Crystal, Symmetry, Theory, Result, measured
CsRb₃Gd₄Se₈, R3̄m, HSE06, bulk modulus B 36 GPa, -
fluorite-type SiO₂, -, r2SCAN, calculated direct band gap 2.712 eV, "SiO2 (P42/mnm): optical gap = 8.75 eV (single crystal, 290 K, optical absorption threshold)"